Simulation summary

As measured, ThO2 (Fm-3m) has an electronic permittivity of 4.7 (295 K, infrared ellipsometry). At the r²SCAN level, ThO2 (Pnma) shows an electronic permittivity of 5.00, a lowest optical vibration at Γ of 60 cm⁻¹, a highest vibration at Γ, with the longitudinal shift of 617 cm⁻¹ and a mean frequency of the polar vibrations of 172 cm⁻¹. At the r²SCAN level, NaLaSe$_{2}$ (R$\bar{3}$m) shows an electronic permittivity of 5.37. At the r²SCAN level, MoO3·H2O (Cmc21) shows an electronic permittivity of 4.02. At the r²SCAN level, CsCaTaO4 (I-4) shows an electronic permittivity of 2.40, a lowest optical vibration at Γ of 49 cm⁻¹ and a highest vibration at Γ, with the longitudinal shift of 892 cm⁻¹. At the r²SCAN level, Zr(SCN)$_{2}$S (P$\bar{1}$) shows an electronic permittivity of 4.65, a lowest optical vibration at Γ of 34 cm⁻¹, a highest vibration at Γ, with the longitudinal shift of 2149 cm⁻¹, a total width of the hyperbolic ranges of 448 cm⁻¹ and a lowest polar vibration of 34 cm⁻¹. At the PBEsol+U level, CuBeF4 (Pnma) shows an electronic permittivity of 2.29, a lowest optical vibration of -58 cm⁻¹ and a highest vibration at Γ, with the longitudinal shift of 917 cm⁻¹. According to r²SCAN, monoclinic fergusonite-type HoNbO$_{4}$ has an electronic permittivity of 4.51, a lowest optical vibration of 119 cm⁻¹, a highest vibration at Γ, with the longitudinal shift of 845 cm⁻¹, a largest principal refractive index of 2.19 and a largest principal Born charge of Nb of 6.36 e. According to r²SCAN, LiPbLaSe$_{3}$ (Imm2) has an electronic permittivity of 8.24.